Simulation summary

1. ilmenite-type manganese metagermanate in R-3: DFT (PBEsol) calculated max. energy gap near EF 1.062 eV, calculated highest occupied to lowest unoccupied eigenvalue gap 1.062 eV
2. cubic perovskite rubidium magnesium fluoride, strontium at the rubidium position, 25% Sr doping: hybrid DFT (HSE06) (remark: doubtful: the moment doesn't fit the electron count, so bands are partly filled on this k-mesh) calculated max. energy gap near EF 8.433 eV, calculated highest occupied to lowest unoccupied eigenvalue gap 0.000 eV, net spin magnetization integrated over the cell 0.750 Bohr magnetons, max. atomic spin moment ms 0.045 Bohr magnetons
3. B1 Be2 Cs1 F2 O3 in R32, phosphorus at the oxygen position, substitution level 1/12: HSE03 calculated max. energy gap near EF 2.587 eV, calculated highest occupied to lowest unoccupied eigenvalue gap 2.417 eV, net spin magnetization integrated over the cell 1 Bohr magnetons, max. atomic spin moment ms 0.204 Bohr magnetons [experimental value: undoped B1 Be2 Cs1 F2 O3 (R32): optical gap = 8.23 eV (UV absorption edge)]
4. diamond cubic silicon: WC calculated max. energy gap near EF 0.458 eV, calculated highest occupied to lowest unoccupied eigenvalue gap 0.458 eV [experimental value: band gap = 1.12 eV (diamond cubic, 300 K, absorptance spectroscopy with Tauc analysis)]
5. tin disulfide in I-42d: DFT (PBEsol) calculated max. energy gap near EF 1.852 eV, calculated highest occupied to lowest unoccupied eigenvalue gap 1.852 eV [experimental value: SnS2 (hexagonal, P-3m1): band gap = 2.3 eV]
6. CuPt-ordered InGaP2: DFT (r2SCAN) calculated max. energy gap near EF 1.125 eV, calculated highest occupied to lowest unoccupied eigenvalue gap 1.125 eV [experimental value: band gap = 1.8 eV (CuPt-ordered, 298 K, spontaneously ordered sample, approximate value)]
7. Bi2 Se2 Te1, 2D sheet: hybrid DFT (HSE06) calculated max. energy gap near EF 1.581 eV, calculated highest occupied to lowest unoccupied eigenvalue gap 1.581 eV
8. Al1 In1 O3 in R32: DFT (PBE) calculated max. energy gap near EF 2.519 eV, calculated highest occupied to lowest unoccupied eigenvalue gap 2.519 eV
9. Bi1 Li2 Nb1 O6 in R-3, tin at the bismuth position, 25% Sn doping: DFT (PBEsol) calculated max. energy gap near EF 1.488 eV, calculated highest occupied to lowest unoccupied eigenvalue gap 0.000 eV
10. Ga3AlO6 in Cm: optB86b-vdW calculated max. energy gap near EF 2.469 eV, calculated highest occupied to lowest unoccupied eigenvalue gap 2.469 eV [experimental value: Al0.5Ga1.5O3 (alloy, monoclinic beta, C2/m): band gap = 5.15 eV (film, XPS energy loss onset)]
11. Ga1 In3 S2 Se2 in P3m1: revPBE+D3 calculated max. energy gap near EF 0.675 eV, calculated highest occupied to lowest unoccupied eigenvalue gap 0.675 eV
12. La2O3 in P-3m1, under -1% of biaxial strain in the (0001) plane: revPBE+D3(BJ) calculated max. energy gap near EF 3.966 eV, calculated highest occupied to lowest unoccupied eigenvalue gap 3.966 eV [experimental value: unstrained La2O3 (P-3m1): band gap = 6.0 eV]
13. Al3 O6 Sc1 in R3, neutral scandium-on-aluminum antisite defect (site 1 of 3), supercell of 40 atoms: hybrid DFT (HSE06) calculated max. energy gap near EF 6.814 eV, calculated highest occupied to lowest unoccupied eigenvalue gap 6.814 eV
14. potassium tetrafluorogallate in I-4m2: HSE06@PBE calculated max. energy gap near EF 7.667 eV, calculated highest occupied to lowest unoccupied eigenvalue gap 7.667 eV
15. SiGe in P3m1: DFT-LDA calculated max. energy gap near EF 0.266 eV, calculated highest occupied to lowest unoccupied eigenvalue gap 0.266 eV [experimental value: Si0.5Ge0.5 (alloy, amorphous): optical gap = 1.43 eV (film, hydrogenated a-Si,Ge:H, about 50 at.% Ge, magnetron sputtered, Tauc plot)]
16. Al2 In3 N6 Sc1 in P31m, magnesium at the indium position, substitution level 1/9: DFT (r2SCAN) calculated max. energy gap near EF 1.933 eV, calculated highest occupied to lowest unoccupied eigenvalue gap 0.000 eV
17. Al3 Ga2 In1 P6 in Cm, silicon at the gallium position, substitution level 1/6: DFT (PBEsol) calculated max. energy gap near EF 1.357 eV, calculated highest occupied to lowest unoccupied eigenvalue gap 0.000 eV
18. S1 Sb2 Se1 Te1, neutral selenium vacancy in a sheet, supercell of 35 atoms: hybrid DFT (HSE06) calculated max. energy gap near EF 0.566 eV, calculated highest occupied to lowest unoccupied eigenvalue gap 0.426 eV
19. GeBiSbTe4 in R3m: HSEsol calculated max. energy gap near EF 0.748 eV, calculated highest occupied to lowest unoccupied eigenvalue gap 0.748 eV [experimental value: GeBiSbTe4 (trigonal, R-3m): band gap = 0.2 eV]
20. Ba1 Bi2 Mg2 in P-3m1, germanium at the bismuth position, substitution level 1/12: DFT (PBEsol) calculated max. energy gap near EF 0.606 eV, calculated highest occupied to lowest unoccupied eigenvalue gap 0.000 eV
21. scandium aluminate in R3c, indium at the aluminum position, substitution level 1/8: DFT (PBEsol) calculated max. energy gap near EF 4.677 eV, calculated highest occupied to lowest unoccupied eigenvalue gap 4.677 eV
22. IGZO in R3m, neutral zinc-on-gallium antisite defect, supercell of 28 atoms: DFT (PBEsol) (remark: doubtful: the moment doesn't fit the electron count, so bands are partly filled on this k-mesh) calculated max. energy gap near EF 1.078 eV, calculated highest occupied to lowest unoccupied eigenvalue gap 0.000 eV [experimental value: undoped InGaZnO4 (R-3m): band gap = 3.5 eV (single crystal)]
23. olivine-type Mg2SnS4: HSE06@PBE calculated max. energy gap near EF 3.100 eV, calculated highest occupied to lowest unoccupied eigenvalue gap 3.100 eV [experimental value: band gap = 2.05 eV (orthorhombic, approximate)]
24. pyrophanite (MnTiO3) in R-3, Fe substituting for Ti, 1 in 8: DFT (PBEsol) (remark: doubtful: the moment doesn't fit the electron count, so bands are partly filled on this k-mesh) calculated max. energy gap near EF 0.482 eV, calculated highest occupied to lowest unoccupied eigenvalue gap 0.000 eV
25. Br1 Ca2 Cl1 H2 in P4mm, sulfur at the chlorine position, substitution level 1/4: DFT (r2SCAN) calculated max. energy gap near EF 2.905 eV, calculated highest occupied to lowest unoccupied eigenvalue gap 0.524 eV
26. zinc blende germanium carbide in F-43m: GFN1-xTB (tight binding) calculated max. energy gap near EF 3.019 eV, calculated highest occupied to lowest unoccupied eigenvalue gap 3.019 eV
27. YSc2Al3N6 in C2, neutral H interstitial, 36-atom cell: mBJ calculated max. energy gap near EF 1.878 eV, calculated highest occupied to lowest unoccupied eigenvalue gap 0.000 eV
28. B2 Te5 in I4/m, zinc at the boron position, 12.5% Zn doping: DFT (PBEsol) (remark: doubtful: the k-points may have missed a band edge, or a crossing of bands) calculated max. energy gap near EF 0.852 eV
29. Bi2 In1 Sb1 Te6, lead at the bismuth position (site 2 of 2) in a sheet, substitution level 1/4: DFT (PBEsol) (remark: doubtful: the moment doesn't fit the electron count, so bands are partly filled on this k-mesh) calculated max. energy gap near EF 0.337 eV, calculated highest occupied to lowest unoccupied eigenvalue gap 0.000 eV
30. Ga1 In1 Se1 Te1 in R3m: PBE+D3 calculated max. energy gap near EF 0.206 eV, calculated highest occupied to lowest unoccupied eigenvalue gap 0.206 eV
31. B2 N1 P1 in P3m1: PBE0@PBE calculated max. energy gap near EF 1.671 eV, calculated highest occupied to lowest unoccupied eigenvalue gap 1.671 eV
32. zinc metastannate in C2/m, gallium at the tin position, 16.7% Ga doping: hybrid DFT (HSE06) calculated max. energy gap near EF 2.089 eV, calculated highest occupied to lowest unoccupied eigenvalue gap 0.961 eV, net spin magnetization integrated over the cell 1 Bohr magnetons, max. atomic spin moment ms 0.514 Bohr magnetons [experimental value: undoped ZnSnO3 (R-3): optical gap = 3.7 eV (at an unstated temperature, by optical absorption)]